Compound; Space group; Case; Functional; Remark; Result; experimental value
monoclinic Ca5ZnO6; C2/m; -; DFT-r2SCAN; -; formation enthalpy -2.90 eV/atom; -
tetragonal TlAg2GaTe4 (001) surface; I-4; -; r²SCAN+rVV10; -; E_surf 0.41 J/m²; -
tetragonal VBe4; I4/mmm; -; DFT-r2SCAN; -; formation enthalpy -0.02 eV/atom; -
D0a NbNi3 (001) surface; -; spin-restricted; DFT-r2SCAN; -; E_surf 2.35 J/m²; -
Hg(SCN)2; C2/m; -; DFT-HSE06; -; computed band gap Eg 3.34 eV; -
RbBi2Br7; P-1; -; DFT-HSE06; -; computed band gap Eg 3.70 eV; -
HgC3N2H6Cl2; Fddd; (113) surface; r²SCAN+rVV10; about 0.5 eV less on a face of like energy; "CBM depth below vacuum (semi-local functional) 3.94 eV; ionisation potential from a semi-local functional 6.73 eV"; -
half-Heusler TiNiSb; -; -; DFT-r2SCAN; -; "maximum local moment m_max 0.46 μ_B; saturation magnetization 0.00 T; magnitude of the spin polarisation P at the Fermi energy 0.00 %; lowest energy among non-FM spin configurations, referenced to FM -9 meV per magnetic atom"; -
rhombohedral CdAl4Sb4S; R3m; -; HSE06+D3; -; "computed min. direct gap 1.41 eV; computed band-gap energy (incl. SOC) 1.19 eV; density ρ 4.47 g/cc; E_compound − E_competing phases 28 meV per atom"; -
monoclinic Sr2NbN3; C2/c; neutral N vacancy; DFT-r2SCAN; -; change in total supercell magnetisation on introducing a vacancy 1 μ_B; -
cubic TbHoCo4; F-43m; -; DFT-r2SCAN; -; formation enthalpy -0.13 eV/atom; -
cubic Ho2V2O7; Fd-3m; -; DFT-HSE06; 4f levels left out; computed min. direct gap 2.34 eV; -
tetragonal MnBe2Si (112) surface; I-4m2; -; DFT-r2SCAN; -; WF 4.52 eV; -
diamond-cubic Ge; Fd-3m; (100) surface; DFT (LDA); -; WF 4.73 eV; Ge (Fd-3m): work function = 4.76 eV
tetragonal Mg16Sn15SiP32; I-4; -; r²SCANh; -; average volume per atom 24.6 Å³/atom; -
tetragonal NiIr3; I4/mmm; -; r²SCAN+rVV10; -; "shear modulus of elasticity 181 GPa; elastic modulus (E) 462 GPa"; -
chalcopyrite CaGeN2; -; -; DFT-HSE06; -; computed band gap Eg 4.06 eV; -
tetragonal HfZr2Si2; P4/mbm; -; r²SCAN+rVV10; -; average volume per atom 18.4 Å³/atom; -
triclinic Li16Tl15CuZn16S32; P1; -; r²SCANh; -; computed band gap Eg 2.74 eV; -
trigonal TiCr3Al2C2 (0001) surface; P3m1; -; DFT-r2SCAN; -; E_surf 2.34 J/m²; -
tetragonal Ni4Ir3; I4/mmm; -; DFT-r2SCAN; -; "density ρ 15.59 g/cc; E_compound − E_competing phases 76 meV per atom; cohesion energy 5.65 eV/atom; electronic DOS g(EF) 1.11 per eV per atom"; -
monazite-type lead selenate (011) surface; -; -; r²SCAN+rVV10; -; E_surf 0.41 J/m²; -
rhombohedral La3MoO6 (01-12) surface; R-3; on: anion; r²SCAN+U; -; E_ads(H) on an anion -0.60 eV; -
hexagonal Ca6Mg2Cd; P-62m; -; r²SCAN+rVV10; -; "area-weighted mean surface energy from the Wulff construction 0.625 J/m²; Wulff area fraction of the main facet family 40 %; degree of flatness of the equilibrium particle shape 1; elongation of the Wulff polyhedron 1; ECS sphericity 0.96; formation energy of a 5 nm nanoparticle 0.073 eV/atom"; -
rhombohedral YInSe3 (0001) surface; R3m; -; DFT-r2SCAN; may be polar; E_surf 0.14 J/m²; -
trigonal cadmium fluorosulfate (CdS2O6F2); P-3; -; DFT-HSE06; -; computed min. direct gap 7.39 eV; -
monoclinic SrZnAs2O7; P21/c; -; DFT-HSE06; -; net magnetic moment μ 0.00 Bohr magnetons per atom; -
Nb3W(PO4)6; R3; -; r²SCAN+rVV10; -; "density ρ 3.55 g/cc; E_compound − E_competing phases 2 meV per atom; cohesion energy 6.01 eV/atom"; -
ε-bismuth oxide; -; -; DFT-r2SCAN; -; average volume per atom 18.2 Å³/atom; volume = 17.62 Å³/atom (293 K, diffraction)
monoclinic Sr3Ga2O6; P21; -; DFT-r2SCAN; -; computed band gap Eg 3.10 eV; -
tetragonal MgCdZn2O4; I-42m; neutral Cd vacancy, under cadmium-rich conditions; r²SCAN+rVV10; -; defect formation enthalpy ΔHf 5.61 eV; -
monoclinic MoGeAs; C2/m; -; DFT-r2SCAN; -; formation enthalpy -0.18 eV/atom; -